Calculated properties

We ran r2SCAN on Ba$_{3}$InO$_{4}$Cl in P$\bar{4}$3m, no. 215 and found that its net magnetic moment μ is 0.0 μB per atom. We ran r2SCAN+D4 on thionyl difluoride in P2$_{1}$2$_{1}$2$_{1}$, no. 19 and found that its net magnetic moment μ is 0.0 μB per atom. We ran r2SCAN on BaCoS$_{2}$ in Pmmn, no. 59 and found that its cell volume per atom is 23 A^3/atom. Experiment gives BaCoS2 (Cmme) a volume of 23.35 Å³/atom (diffraction). When barium metaborate in Pnnm, no. 58 is calculated with r2SCAN, the ρ is 4.45 g/cm^3, the E$_{compound}$ − E$_{competing}$ phases is -23 meV per atom and the cohesive energy is 6.58 eV/atom. In the lab, BaB2O4 (β, R3c) shows a density of 3.84 g/cm³ (single crystal, at 273 or 293 K). When cobaltic fluoride in C2/c, no. 15 (transition: Néel) is calculated with r2SCAN+U fit to orders, Monte Carlo, the Néel temperature from energy mapping is 372 K. As measured, CoF3 (R-3c) has a Néel temperature of 460 K. When Co$_{2}$NbSi in Fm$\bar{3}$m, no. 225 is calculated with r2SCAN, the ρ is 7.90 g/cm^3, the cohesive energy is 5.50 eV/atom and the electronic DOS g(E$_{F}$) is 0.296 per eV per atom. We ran r2SCAN on RbBaGdH$_{6}$ in P$\bar{6}$, no. 174 and found that its largest site-resolved magnetic moment is 6.90 μB, its volume magnetization μ$_{0M}$ is 0.00 T and its energetic preference for ferromagnetism over the lowest-lying alternative ordering is -5 meV per magnetic atom. We ran r2SCAN on TiTaO$_{4}$ in P2/c, no. 13 and found that its cell volume per atom is 11 A^3/atom. We ran HSE06 on NiTc$_{2}$O$_{8}$ in C2/c, no. 15 and found that its calculated smallest valence-to-conduction band separation at the same k-point is 4.10 eV. When LaAcUO6 in P3m1 is calculated with r2SCAN, the cell volume per atom is 15 A^3/atom. We ran r2SCAN on SrSn$_{2}$P$_{2}$ in P6$_{3}$/mmc, no. 194 and found that its net magnetic moment μ is 0.0 μB per atom. We ran r2SCAN on LuPaPt$_{2}$ in Pmmn, no. 59 and found that its cell volume per atom is 22 A^3/atom.